compound & space group & case & functional & volume [Å³/atom] & experiment \\
\hline
GeSi3Sn & R3m & - & DFT (r2SCAN) & 23.4 & - \\
Ag3Li3Sn2 & Pmm2 & -2% (001) biaxial strain & DFT (PBEsol) & 17.0 & - \\
AlGaP2 & P3m1 & - & DFT (PBE) & 20.9 & - \\
MgO2Zn & Pmn2_1 & - & AM05 & 12.0 & - \\
rock-salt SnAs & Fm-3m & - & PET-OMat-S (machine-learned potential) & 24.3 & - \\
Ge3Si & P-4m2 & -1% (100) biaxial strain & GFN1-xTB (tight binding) & 23.4 & - \\
TaNb2B2 & P4/mbm & +1.5% biaxial strain in the (001) plane & DFT (r2SCAN) & 12.9 & - \\
α-OSn & - & +1.6% (100) biaxial strain & PBE+D3(BJ) & 17.8 & unstrained OSn (P4/nmm): volume = 18.13 Å³/atom (296 K, diffraction) \\
MoN2W & Pmm2 & - & DFT (r2SCAN) & 10.2 & - \\
Nb4Ru & I4/mmm & under 3 GPa pressure & PET-OMat-S (machine-learned potential) & 17.6 & - \\
hexagonal-diamond Ge & P63/mmc & +1.2% biaxial strain in the (0001) plane & DFT (LDA) & 22.3 & unstrained Ge (Fd-3m): volume = 22.64 Å³/atom (298 K, diffraction) \\
CdNaSb & Pnma & -1.2% (100) biaxial strain & SevenNet-0 (machine-learned potential) & 27.8 & - \\